DFT results

zincblende magnesium telluride, at 1.5 GPa by WC -> theoretical bandgap 2.46 eV [measured: MgTe (F-43m) at ambient pressure: band gap 3.5 eV (quoted in the Experimental column of Table 1)]
ordered Hf0.5Zr0.5STe, 2D form, uniaxial ΔL/L0 = +1% along the in-plane direction orthogonal to a shortest lattice vector by HSEsol -> theoretical bandgap 0.00 eV
HfFe4Al (F-43m), spins parallel by PBEsol+SOC -> theoretical bandgap 0.00 eV
BaHfSn2O6 (P4mm) by HSE06 -> theoretical bandgap 3.86 eV
kesterite-type CZGS, uniaxially strained by -1% along [110] by GGA-PBEsol -> theoretical bandgap 0.62 eV [measured: unstrained Cu2ZnGeS4 (kesterite, I-4): band gap 1.85 eV (direct)]
CrCu3 (I4/mmm) by HSE06 -> theoretical bandgap 0.00 eV
TiSe5 (Cmcm), (010) biaxial strain, ε = -1.2% by r2SCAN+D3(BJ) -> theoretical bandgap 0.00 eV
ordered Hg0.5Cd0.5Se (P3m1) by B1WC -> theoretical bandgap 0.44 eV
LaHfNbO6 (P312) by HSE06 -> theoretical bandgap 5.40 eV
Ca5Mg (C2/m) by GGA-PBEsol -> theoretical bandgap 0.00 eV
SrLaAgZn (Pm) by HSE06 -> theoretical bandgap 0.00 eV
CdIrSn2 (Cmcm) by r²SCAN -> theoretical bandgap 0.00 eV
Al2Te2S3 (C2/m) by TASK -> theoretical bandgap 1.29 eV
PtNb2S6 (C2/m), at 3 GPa by GFN1-xTB (tight binding) -> theoretical bandgap 0.00 eV
TiBr2I2 (Cmmm) by LDA -> theoretical bandgap 0.18 eV
MnCo3Ni12 (P4/mmm) by PBEsol+DMFT -> theoretical bandgap 0.00 eV
ordered Cs0.5Rb1.5CuSn (Pm), under biaxial strain of +1% in the (010) plane, other dimensions fixed by HSE06 -> theoretical bandgap 0.00 eV
CdSc2SnO6 (R3) by GW (G0W0 from r2SCAN) -> theoretical bandgap 4.41 eV
TaPt2S2Se4 (P3m1), uniaxially strained by +1% along [11-20] by r2SCAN+D3(BJ) -> theoretical bandgap 0.00 eV
HfPtSe4 (P1) by HSE06+D3(BJ) -> theoretical bandgap 1.09 eV
NaCaIrH6 (P4/nmm), (001) biaxial strain, ε = +0.8% by LDA -> theoretical bandgap 3.23 eV
Ag2Al (Cmmm), +1% uniaxial strain along [010] by r²SCAN -> theoretical bandgap 0.00 eV
K2Au (P6/mmm), at the lattice parameters of K2Cu by HSE06 -> theoretical bandgap 0.00 eV
Rb3CoH6 (Fm-3m) by HSE06 -> theoretical bandgap 4.46 eV
PdSe2 (palladium diselenide) (Pa-3) by vdW-DF-cx -> theoretical bandgap 0.00 eV [measured: PdSe2 (layered pentagonal, Pbca): band gap 0.5 eV (optical transmission and reflection)]
Ba2ZnO3 (Immm), uniaxial strain ∥ [100]: +2%, transverse dimensions constant by GW (G0W0 from HSE06) -> theoretical bandgap 2.31 eV
Ta2Ru (C2/m), uniaxially strained by +2.4% along [100] by TM -> theoretical bandgap 0.00 eV
P2TeSeS (C2/m) by PBEsol0 -> theoretical bandgap 1.47 eV
BaYCu2Si2 (P-3m1) by MS-B86bl -> theoretical bandgap 0.00 eV
Nb2TaMo (Fm-3m) by HSEsol -> theoretical bandgap 0.00 eV
Sr2RuAlO6 (Fm-3m), (001) biaxial strain, ε = -1% by GGA-PBEsol (remark: not the ground state) -> theoretical bandgap 0.00 eV
Sr3MoO6 (C2/m), uniaxially strained by -2.25% along [010] by mBEEF -> theoretical bandgap 2.70 eV